Calculated properties

Lu2N3Zr (space group I4/mmm, tetragonal); r2SCAN; mean atomic volume 13 Å³ per atom
CaSe (space group P6_3/mmc, hexagonal); r2SCAN; mean atomic volume 26 Å³ per atom
Cu2InMoO4 (space group R-3m, rhombohedral); r²SCAN+U; mean atomic volume 13 Å³ per atom
B2CoMn (space group Pmn2_1, orthorhombic); r2SCAN; mean atomic volume 8 Å³ per atom
InSn5Te4 (space group I4/mmm); r2SCAN; mean atomic volume 31 Å³ per atom
In2NbS2 (space group R3m); r²SCAN+rVV10; mean atomic volume 22 Å³ per atom
Nb2O6Pb (space group R3m, rhombohedral), no spin; r²SCAN+rVV10; mean atomic volume 14 Å³ per atom
LiBa2C3F (space group P4/mbm); r2SCAN; mean atomic volume 17 Å³ per atom
NNaO2W (space group C2/c, monoclinic); r²SCAN+rVV10; mean atomic volume 15 Å³ per atom
WSiP3 (space group R3m); rev-vdW-DF2; mean atomic volume 18 Å³ per atom
Ba3SiO (space group Pnma); r²SCAN+rVV10; mean atomic volume 30 Å³ per atom
CaLaPt (space group P4/mmm, tetragonal); r2SCAN; mean atomic volume 33 Å³ per atom
KLuW2O8 (space group P-3m1); r2SCAN; mean atomic volume 18 Å³ per atom [lab value: KLuW2O8 (C2/c): volume 12.85 Å³/atom (293 K, diffraction)]
orthorhombic ZnGeN2 (space group Pna21); HSE06; mean atomic volume 11 Å³ per atom [lab value: volume 11.40 Å³/atom (diffraction)]
CePd6O8 (space group Fm-3m); r2SCAN; mean atomic volume 15 Å³ per atom
AgCu2Se4V (space group P-42m, tetragonal); r2SCAN; mean atomic volume 24 Å³ per atom
MgZnS2 (space group Pmn21); HSE06; mean atomic volume 21 Å³ per atom
Bi5O12Rb11 (space group Cm, monoclinic); r²SCAN+rVV10; mean atomic volume 24 Å³ per atom
HfO2 (space group Pbcn, orthorhombic), no spin; HSE06; mean atomic volume 12 Å³ per atom [lab value: HfO2 (P21/c): volume 11.53 Å³/atom (diffraction)]
MoN2Sc (space group P6_3/mmc, hexagonal); r2SCAN; mean atomic volume 10 Å³ per atom
NbOs4RhSc4 (space group P4/m, tetragonal); r2SCAN; mean atomic volume 16 Å³ per atom
C3Nb4S2 (space group P-3m1, trigonal); r²SCAN+rVV10; mean atomic volume 14 Å³ per atom
Ga6GeSe9Sn2 (space group P31m, trigonal); r²SCAN+rVV10; mean atomic volume 26 Å³ per atom
AsSe3Y4 (space group P4/mmm, tetragonal); r2SCAN; mean atomic volume 24 Å³ per atom
NbReTi2 (space group Fm-3m, cubic); r2SCAN; mean atomic volume 16 Å³ per atom
Bi3Ni2O9Ta (space group P3c1, trigonal); r²SCAN+U; mean atomic volume 13 Å³ per atom
Au5Sn6 (space group C2/m, monoclinic); r2SCAN; mean atomic volume 25 Å³ per atom
Ba4ZrN4 (space group P-1); r2SCAN; mean atomic volume 23 Å³ per atom
HfW2O8 (space group C2/c); r²SCAN+rVV10; mean atomic volume 13 Å³ per atom
AsCdCl2GeInSe (space group P-3m1, trigonal); r2SCAN; mean atomic volume 27 Å³ per atom
Ag9Ba (space group Cmmm, orthorhombic); r²SCAN+rVV10; mean atomic volume 20 Å³ per atom
Rb3Te (space group Pnma, orthorhombic); r2SCAN; mean atomic volume 56 Å³ per atom